First-principles data

Q: What does PW91 give for a 2D slab of Bi2Sb4Te9 (in-plane εxx = εyy = +2%)?
A: The theoretical energy gap is 0.53 eV.

Task: estimate the r2SCAN result for MnFe4Pd11 (space group Cm).
Answer: theoretical energy gap 0.00 eV

Q: What does PBE give for beta-tin nitride (uniaxial [11-20] strain of +1.5%, laterally clamped)?
A: The theoretical energy gap is 0.00 eV.
In the lab, unstrained Sn3N4 (γ, spinel, Fd-3m) shows a band gap of 1.6 eV (direct, approximate).

Q: What does optB86b-vdW give for Ru2GeSi (space group P21) (remark: doubtful: the gap is so narrow that the bands may be crossed or inverted)?
A: The theoretical energy gap is 0.13 eV.
Experimentally, RuSi0.5Ge0.5 (alloy, P213) has a band gap of 0.2 eV (electrical transport).